First-principles data

HSE06@PBE run on ordered Sn0.2Si0.8C (space group Cm, no. 8) finished: theoretical E_g (direct) = 2.230 eV
PBE0 run on Sc6TeO12 (space group R-3), at 4 GPa finished: theoretical E_g (direct) = 6.398 eV, median energy of optical transitions = 10.93 eV
HSE06+D3(BJ) run on C16H4Cl4P4 (space group P-1, no. 2) finished: theoretical E_g (direct) = 1.875 eV, direction-averaged hole mass m_h (harmonic mean) = 2.058 m0
DFT (r2SCAN) run on CdSiP2 chalcopyrite, +0.75% isotropic strain within the (001) plane finished: theoretical E_g (direct) = 1.534 eV; vs experiment: unstrained CdSiP2 (chalcopyrite, I-42d): smallest direct gap = 2.65 eV (293 K, thermoreflectance)
r²SCAN+rVV10 run on ordered PbS0.75Se0.25 (space group Pmm2, no. 25) finished: theoretical E_g (direct) = 1.386 eV
hybrid DFT (HSE06) run on LuNbSe4 (space group C2/c) finished: theoretical E_g (direct) = 0.677 eV
r²SCANh run on Ag2Mo2O7 (space group P-1, no. 2), +2% biaxial strain in (100), no Poisson relaxation finished: theoretical E_g (direct) = 3.299 eV; vs experiment: unstrained Ag2Mo2O7 (P-1): smallest direct gap = 2.71 eV (diffuse reflectance)
B3LYP run on delafossite YCuO2 (space group R-3m), +3% biaxial strain in the (0001) plane finished: theoretical E_g (direct) = 4.474 eV
optB88-vdW run on ordered Hf0.5Zr0.25Ti0.25Se2 (space group P2, no. 3), -0.8% isotropic strain within the (100) plane (remark: doubtful: the gap is so narrow that the bands may be crossed or inverted) finished: theoretical E_g (direct) = 0.249 eV
hybrid DFT (HSE06) run on GaAl2B2P5 (space group R3m, no. 160), constrained to the GaAl2B2As5 lattice finished: theoretical E_g (direct) = 1.568 eV, median energy of optical transitions = 5.483 eV
DFT (PBEsol) run on CsKInBi (space group R3m, no. 160) finished: theoretical E_g (direct) = 0.756 eV
evGW0@r²SCAN run on Zn2SeS (space group Pmc21) finished: theoretical E_g (direct) = 3.186 eV, median energy of optical transitions = 7.408 eV